DFT results

We ran LC-ωPBE on the Ge$_{P}$ defect in ThBaP$_2$O$_8$ [C2/c, #15] (1 in every 8 substituted) (remark: doubtful) and found that its theoretical maximum gap around the Fermi energy is 8.012 eV.
We ran HSE on the Zn$_{Cu}$ defect in 2H-CuYO$_2$ [P6$_3$/mmc, #194] (1 in every 8 substituted) and found that its theoretical maximum gap around the Fermi energy is 2.259 eV, its theoretical energy gap between occupied and unoccupied states is 0.667 eV, its total magnetic moment per cell is 1 Bohr magnetons and its largest atomic spin magnetic moment is 0.179 Bohr magnetons. As measured, undoped CuYO2 (phase not stated) has an optical gap of 3.5 eV.
When Zn substituting for Sn in rutile SnO2 [P42/mnm] (1 in 8) is calculated with LAK, the theoretical maximum gap around the Fermi energy is 2.053 eV and the theoretical energy gap between occupied and unoccupied states is 0.000 eV. Measurements on undoped SnO2 (rutile, P42/mnm) find a band gap of 3.8 eV (powder, UV-vis-NIR diffuse reflectance).
We ran HSE on Y$_3$O$_4$Cl [Cmcm, #63] and found that its theoretical maximum gap around the Fermi energy is 5.749 eV and its theoretical energy gap between occupied and unoccupied states is 5.749 eV.
We ran r²SCAN on Zn$_2$Hg$_3$MgS$_6$ [Cm, #8] and found that its theoretical maximum gap around the Fermi energy is 1.097 eV and its theoretical energy gap between occupied and unoccupied states is 1.097 eV.
We ran r²SCAN+rVV10 on Ge substituting for Al in AlTiNbO6 [Cc] (1 in 4) and found that its theoretical maximum gap around the Fermi energy is 3.367 eV and its theoretical energy gap between occupied and unoccupied states is 0.161 eV.
When Ga3B2P5 [R3m] is calculated with GGA-PBEsol, the theoretical maximum gap around the Fermi energy is 0.414 eV and the theoretical energy gap between occupied and unoccupied states is 0.414 eV.
We ran HSE on the Cl$_{N}$ defect in SiN$_2$ [Pa$\bar{3}$, #205] (1 in every 16 substituted) and found that its theoretical maximum gap around the Fermi energy is 4.181 eV and its theoretical energy gap between occupied and unoccupied states is 4.181 eV.